Computed values

Task: estimate the DFT (LDA) result for Rh8Zr in I4/mmm.
Answer: electronic DOS in a window of about ±0.2 eV centered on the Fermi energy 1.407 states/eV per atom

Q: What does DFT-r2SCAN give for CuAgRh4 in Amm2 (at the lattice parameters of Co4AgCu)?
A: The electronic DOS in a window of about ±0.2 eV centered on the Fermi energy is 1.360 states/eV per atom, the shear modulus (VRH average) is 111.1 GPa, the Hill Young's modulus EH is 307.2 GPa, the polycrystalline Poisson's ratio ν (Hill average) is 0.383, the isotropic aggregate VP is 6.624 km s⁻¹ and the vt (polycrystal) is 2.886 km s⁻¹.

Task: estimate the DFT-PBEsol result for V5Se4 in I4/m (uniaxial strain ε = +4.5% along [100]).
Answer: electronic DOS in a window of about ±0.2 eV centered on the Fermi energy 0.698 states/eV per atom, elastic strain energy 11.63 meV atom⁻¹ and uniaxial stress σ (positive in tension) 5.721 GPa

Task: estimate the DFT-r2SCAN result for MoIrCuAl5 in P3m1.
Answer: electronic DOS in a window of about ±0.2 eV centered on the Fermi energy 0.538 states/eV per atom

Q: What does SOGGA11 give for CrMn2GeS6 in R3?
A: The electronic DOS in a window of about ±0.2 eV centered on the Fermi energy is 0.466 states/eV per atom, the spin polarization P close to the Fermi level is -92.62 % and the largest local spin magnetic moment μ_spin is 2.448 μ_B.

Task: estimate the DFT-PBEsol result for Cu3AuSn6 in R-3m (on the lattice of Pd3AuSn6).
Answer: electronic DOS in a window of about ±0.2 eV centered on the Fermi energy 0.443 states/eV per atom

Task: estimate the DFT-HSE06 result for CuAl2 (copper dialuminide) in I4/mmm.
Answer: electronic DOS in a window of about ±0.2 eV centered on the Fermi energy 0.303 states/eV per atom, average band velocity magnitude at EF 13.22 10⁵ m/s, shear modulus (VRH average) 18.64 GPa, Hill Young's modulus EH 52.62 GPa and polycrystalline Poisson's ratio ν (Hill average) 0.412
Experimentally, CuAl2 (I4/mcm) has a shear modulus of 41.4 GPa (4.2 K, ultrasonic pulse-echo) and a Poisson's ratio of 0.34 (4.2 K, ultrasonic pulse-echo). Experimentally, CuAl2 (body-centred tetragonal, I4/mcm) has a Young's modulus of 105 GPa.

Task: estimate the DFT (LDA) result for GaIn4Au3Ba2 in P-4m2.
Answer: electronic DOS in a window of about ±0.2 eV centered on the Fermi energy 0.548 states/eV per atom

Q: What does r2SCAN+SOC give for Pt4ZrHfSc2La2 in C222 (shear strain of +6.75% between the [100] and [001] directions)?
A: The electronic DOS in a window of about ±0.2 eV centered on the Fermi energy is 0.894 states/eV per atom.

Task: estimate the DFT-HSE06 result for Au5Pd in P4/mmm.
Answer: electronic DOS in a window of about ±0.2 eV centered on the Fermi energy 0.230 states/eV per atom

Task: estimate the r2SCAN+SOC result for La4Zn2Al in R-3m.
Answer: electronic DOS in a window of about ±0.2 eV centered on the Fermi energy 0.975 states/eV per atom

Q: What does AM05 give for Ti5MoRu4 in P4/mmm (+4.5% shear strain between [001] and [110])?
A: The electronic DOS in a window of about ±0.2 eV centered on the Fermi energy is 0.551 states/eV per atom.

Q: What does DFT (LDA) give for InS (indium monosulfide) in F-43m (at a pressure of 1.5 GPa)?
A: The electronic DOS in a window of about ±0.2 eV centered on the Fermi energy is 0.606 states/eV per atom and the average band velocity magnitude at EF is 4.482 10⁵ m/s.

Q: What does DFT-r2SCAN give for GaInLa4N2 in P-6m2 (at the lattice parameters of Sc4InGaN2)?
A: The electronic DOS in a window of about ±0.2 eV centered on the Fermi energy is 0.731 states/eV per atom.

Q: What does rVV10 give for V2Se3 in C2/m (uniaxial strain ε = +0.8% along [010]) (remark: doubtful: the average over energy may be far from the value at the Fermi level itself, and can even change the other way)?
A: The electronic DOS in a window of about ±0.2 eV centered on the Fermi energy is 0.477 states/eV per atom.

Q: What does DFT (LDA) give for Ag2Sr2PSb in P-6m2 (at a pressure of 2 GPa)?
A: The electronic DOS in a window of about ±0.2 eV centered on the Fermi energy is 0.043 states/eV per atom.

Q: What does DFT-r2SCAN give for TaNb3Co2Si4 in C2?
A: The electronic DOS in a window of about ±0.2 eV centered on the Fermi energy is 0.598 states/eV per atom, the shear modulus (VRH average) is 141.0 GPa, the Hill Young's modulus EH is 350.3 GPa, the polycrystalline Poisson's ratio ν (Hill average) is 0.242, the isotropic aggregate VP is 7.111 km s⁻¹ and the vt (polycrystal) is 4.147 km s⁻¹.

Task: estimate the DFT-PBEsol result for RuB in P-6m2 (+1.6% uniaxial strain along [11-20]).
Answer: electronic DOS in a window of about ±0.2 eV centered on the Fermi energy 0.285 states/eV per atom, average band velocity magnitude at EF 6.475 10⁵ m/s, elastic strain energy 3.591 meV atom⁻¹ and uniaxial stress σ (positive in tension) 7.124 GPa

Task: estimate the DFT-PBEsol result for YNi2B2 in Fddd (-1% uniaxial strain along [001]).
Answer: electronic DOS in a window of about ±0.2 eV centered on the Fermi energy 0.518 states/eV per atom, elastic strain energy 0.338 meV atom⁻¹ and uniaxial stress σ (positive in tension) -1.116 GPa

Q: What does DFT-PBEsol give for MnRu in Pm-3m?
A: The electronic DOS in a window of about ±0.2 eV centered on the Fermi energy is 0.639 states/eV per atom, the average band velocity magnitude at EF is 5.005 10⁵ m/s, the spin polarization P close to the Fermi level is 65.78 % and the largest local spin magnetic moment μ_spin is 2.906 μ_B.

Task: estimate the mTASK result for Pd2Co5Pt3 in P3m1 (at the lattice parameters of Fe3Co5Pd2).
Answer: electronic DOS in a window of about ±0.2 eV centered on the Fermi energy 0.738 states/eV per atom, spin polarization P close to the Fermi level -65.45 % and largest local spin magnetic moment μ_spin 2.274 μ_B

Q: What does BLYP give for NiSe2 in C2/m (+1.2% biaxial strain in the (001) plane)?
A: The electronic DOS in a window of about ±0.2 eV centered on the Fermi energy is 0.554 states/eV per atom.

Task: estimate the rMS-RPBEl result for SnSiC3 in R3m.
Answer: electronic DOS in a window of about ±0.2 eV centered on the Fermi energy 0.129 states/eV per atom

Task: estimate the HSE12s result for CuNiCo2 in P2_1/m (remark: doubtful: the run may have ended in a false, metastable or unconverged electronic or spin state).
Answer: electronic DOS in a window of about ±0.2 eV centered on the Fermi energy 0.243 states/eV per atom, spin polarization P close to the Fermi level -19.11 % and largest local spin magnetic moment μ_spin 2.365 μ_B